| Compound | Space group | experimental value | Functional | Remark | Formation energy per atom [eV atom⁻¹] |
|---|---|---|---|---|---|
| AlBr3 | #14 | formation enthalpy -125.8 kcal/mol (298 K) | revTPSS | it relaxed far from the starting structure | -1.15 |
| CoP3 | #204 | formation enthalpy -65 kcal/mol (298 K) | DFT-HSE06 | - | -0.49 |
| Zn2GeO4 | R-3 | - | MS2 | - | -1.59 |
| full-Heusler Co2FeSi | - | formation enthalpy -154 kJ/mol (powder, 298 K, high-temperature direct synthesis calorimetry) | rev-vdW-DF2 | - | -0.33 |
| Tl4PbTe3 | I4/mcm | - | DFT-r2SCAN | - | -0.41 |
| Pd2ZrSn | Fm-3m | - | DFT (LDA) | - | -0.77 |
| HoIr | Pm-3m | formation enthalpy -0.836 eV/atom (298 K, high temperature calorimetry) | r2SCAN+D3 | - | -0.97 |
| Zr2Ag | #139 | - | revTPSS | - | -0.11 |
| NaCrSi2O6 | C2/c | - | rev-vdW-DF2 | - | -2.59 |
| Pb4(BO3)2(SO4) | #14 | - | PBE+D3 | - | -1.70 |
| NbNi3 | #59 | formation enthalpy -127.2 kJ/mol (powder, calorimetry) | r2SCAN0 | - | -0.08 |
| hexagonal LaBr3 | - | formation enthalpy -208 kcal/mol (298 K) | DFT-HSE06 | - | -2.24 |
| pyrite-type OsSe2 | - | formation enthalpy -120.1 kJ/mol (298.15 K) | MS2 | - | -0.17 |
| Ni2Si | #62 | formation enthalpy -132 kJ/mol (anti-PbCl2 type, low-temperature form, 298 K) | rev-vdW-DF2 | - | -0.54 |
| ErCl3 | C2/m | formation enthalpy -229.1 kcal/mol (298 K) | revPBE+D3 | - | -2.43 |
| La5Ge3 | #193 | - | vdW-DF2 | - | -0.67 |